{"formula": "monoclinic ZnC4H2O4", "sg": "No. 15", "case": "P substitutional on C (P_C) (next to 1 H), 6.25% P-doped", "xc": "HSE", "remark": "doubtful", "computed widest band gap in the vicinity of the Fermi level [eV]": 2.252}
{"formula": "orthorhombic PtGe2", "sg": "No. 58", "xc": "PET-OMat-S (machine-learned potential)", "mean atomic volume [Å3/atom]": 18.2, "expt.": "volume 17.39 Å³/atom (diffraction)"}
{"formula": "hexagonal SnPtMg", "sg": "No. 189", "xc": "mBEEF", "electronic DOS in a window of about ±0.4 eV centered on the Fermi energy [states/eV per atom]": 0.349}
{"formula": "SrCaGa2", "sg": "Amm2", "xc": "PET-OMat-S (machine-learned potential)", "mean atomic volume [Å3/atom]": 28.8}
{"formula": "rhombohedral InAgPd2Sc4", "sg": "No. 166", "case": "neutral vacancy on the Sc sublattice (V_Sc) (8-fold site), supercell of 32 atoms", "xc": "HISS", "electronic DOS in a window of about ±0.4 eV centered on the Fermi energy [states/eV per atom]": 0.483}
{"formula": "rhombohedral IrO3", "sg": "No. 167", "xc": "vdW-DF2", "electronic DOS in a window of about ±0.2 eV centered on the Fermi energy [states/eV per atom]": 0.485}
{"formula": "Cd4SnS4Se", "sg": "R3m", "case": "(11-20) surface, 5.8 Å film", "xc": "HSE", "remark": "doubtful: the cell's symmetry or starting geometry may have kept it from a lower structure", "CBM depth below vacuum [eV]": 4.48}
{"formula": "Ca3Y3AgS8", "sg": "R-3m", "case": "neutral Y vacancy, 30-atom cell", "xc": "MS1", "total spin moment m_s of the cell [Bohr magnetons]": 1, "largest on-site spin moment [Bohr magnetons]": 0.263}
{"formula": "cubic Co7Hf4Ge6", "sg": "No. 229", "case": "Fe substitutional on Ge (Fe_Ge), substituted fraction x = 1/12", "xc": "r2SCAN+rVV10", "electronic DOS in a window of about ±0.4 eV centered on the Fermi energy [states/eV per atom]": 0.531, "spin polarisation of the electronic states near the Fermi level [%]": 8.35, "total spin moment m_s of the cell [Bohr magnetons]": 15.34, "largest on-site spin moment [Bohr magnetons]": 3.090}
{"formula": "tetragonal RuNb3", "sg": "No. 123", "xc": "r²SCAN", "unit-cell parameter a [angstrom]": 4.559, "c [angstrom]": 3.215}
{"formula": "triclinic ZnCu2GeS2Se2", "sg": "No. 1", "xc": "PET-OMAD-S (machine-learned potential)", "mean atomic volume [Å3/atom]": 19.7}
{"formula": "orthorhombic MgSrGe", "sg": "No. 62", "case": "P substitutional on Ge (P_Ge), substituted fraction x = 1/8", "xc": "DFT-LDA", "remark": "doubtful: it includes the strain energy of another functional's geometry", "energy of substitution [eV]": -0.44}